When ordered W<sub>0.75</sub>Mo<sub>0.25</sub>O<sub>3</sub> (No. 99) (biaxially strained by -1.6% in the (001) plane) is calculated with GGA-PBE, the volume is 14 Å³ per atom.
When ScInGa<sub>2</sub>O<sub>6</sub> (No. 146) is calculated with HSEsol, the calculated smallest direct gap is 4.535 eV.
When cubic SrSnO3 (Pm-3m) (at 2.5 GPa) is calculated with PBE0, the calculated band gap is 4.1 eV. Measurements on SrSnO3 (Pnma) find an optical gap of 3.88 eV (298 K, direct allowed transition, undoped, UV-visible absorption).
We ran r2SCAN+D3(BJ) on NbOCl3 (P42/mnm) (at 4.5 GPa) and found that its lattice constant a is 10.20 Å, its lattice constant c is 3.760 Å, its density is 3.656 g/cm³, its mean distance to the nearest neighbour is 2.169 Å, its shortest distance from O to its first shell of neighbours is 1.897 Å and its longest distance from O to its first shell of neighbours is 1.897 Å. When NbOCl3 (P42/mnm) at ambient pressure is measured, the density is 3.05 g/cm³. When NbOCl3 (tetragonal, P42/mnm) at ambient pressure is measured, a = 10.87, c = 3.96 Å.
We ran PET-OMat-S (machine-learned potential) on Li<sub>2</sub>CoRhO<sub>4</sub> (No. 12) (biaxially strained by -1% in the (100) plane) and found that its volume is 9 Å³ per atom.
When ordered Ga<sub>0.5</sub>Al<sub>0.5</sub>N (No. 156) is calculated with PBEsol+D3(BJ), the energy of formation is -1.0 eV per atom.
We ran GGA-PBE on B1 HfN (biaxially strained by -0.8% in the (001) plane) and found that its density of states within about 0.2 eV of the Fermi level is 0.305 states/eV per atom, its mean Fermi velocity is 10.77 10⁵ m/s, its energy relative to the unstrained cell is 3.211 meV/atom and its mean in-plane stress, positive in tension is -5.506 GPa.
When α-PbO is calculated with optB86b-vdW, the volume is 20 Å³ per atom. When PbO (P4/nmm) is measured, the volume is 19.84 Å³/atom (diffraction).
When Mg2Cd3Hg3Se8 (P222) is calculated with GGA-PBE, the volume is 29 Å³ per atom.
When NbRuCo<sub>2</sub> (No. 123) is calculated with LDA, the density of states within about 0.2 eV of the Fermi level is 1.010 states/eV per atom and the mean Fermi velocity is 3.348 10⁵ m/s.
We ran r²SCAN on Ba<sub>2</sub>TiSnO<sub>6</sub> (No. 123) (biaxially strained by -1.6% in the (100) plane) and found that its calculated smallest direct gap is 2.483 eV.
When ordered CdSe<sub>0.25</sub>Te<sub>0.75</sub> (No. 115) is calculated with MACE-MPA-0 (machine-learned potential), the energy of formation is -0.5 eV per atom.